DFT-PBEsol predicts that a Si substitutional on Sb in gallium antimonide (GaSb) (substitution level 1/16) has a computed gap between filled and empty levels of 0.000 eV.

DFT-r2SCAN predicts that a Zn substitutional on Al in Ag6AlBi (Pmm2) (substitution level 1/4) has a density of states within about 0.4 eV of the Fermi level of 0.255 states/eV per atom.

revTPSS predicts that the Ba2OS (11-20) surface (P3m1) (thickness t = 9.2 Å) has an ionization energy of 3.9 eV.

DFT-r2SCAN gives a neutral vacancy on the Nb sublattice in rhombohedral perovskite potassium niobium oxide (supercell size: 35 atoms) a net spin moment of the cell of 5 μB and a largest spin moment on one atom of 0.750 μB.

HSE06@PBE predicts that the (111) surface of Cs2HfCl6 (Fm-3m) (11.9 Å film) has an electron affinity of 1.9 eV.

PBE+D3(BJ) predicts that the α-gallium(III) oxide (0001) surface (thickness t = 4.5 Å) has an electron affinity of 3.9 eV. Measurements on Ga2O3 (C2/m) find an electron affinity of 4 eV.

DFT-r2SCAN predicts that the (110) facet of indium(III) antimonide (InSb) (thickness t = 6.9 Å) has a mean distance to the nearest neighbour of 2.835 Å, a distance between the film's outermost nuclei of 5.181 Å and a shortest distance between two atoms of 2.823 Å.

DFT-PBEsol gives the (110) surface of zinc-blende AlP (F-43m) (3.9 Å film) a mean distance to the nearest neighbour of 2.292 Å, a distance between the film's outermost nuclei of 2.305 Å and a shortest distance between two atoms of 2.292 Å.

PET-OMat-S+D3(BJ) (machine-learned potential) predicts that ordered K0.6Na0.4Cl (Immm) has a volume of 27 Å³ per atom.

DFT-PBE predicts that the (100) facet of rammelsbergite (nickel diarsenide) (thickness t = 4.7 Å) has a density of states within about 0.2 eV of the Fermi level of 0.629 states/eV per atom.

BLYP predicts that the (110) facet of aluminum arsenide (AlAs) (thickness t = 6.1 Å) has an ionization energy of 5.1 eV. In the lab, AlAs (F-43m) shows an ionisation energy of 6 eV.

PBE+D3(BJ) predicts that MgZn2Si3N6 (Cm) has an electron effective mass of 0.25 electron masses.

DFT-PBE gives a Si substitutional on N (next to 6 Sc) in ordered Ga0.25Sc0.75N (P4/mmm) (doped with 25% silicon) a mean distance from the doped site to its 6 nearest neighbours of 2.801 Å and a change in volume per atom of 22.72 %.

PBE0@PBE predicts that NaSbTe2 (C2/m) has a computed band gap of 1.8 eV. In the lab, NaSbTe2 (alloy, Fm-3m) shows a band gap of 0.47 eV.

PBE+D3(BJ) gives TaWS2Se2 (Pm) a mean spacing of the layers of 6.151 Å.

MACE-MPA-0 (machine-learned potential) gives HfMoSi (Pnma) a volume of 17 Å³ per atom.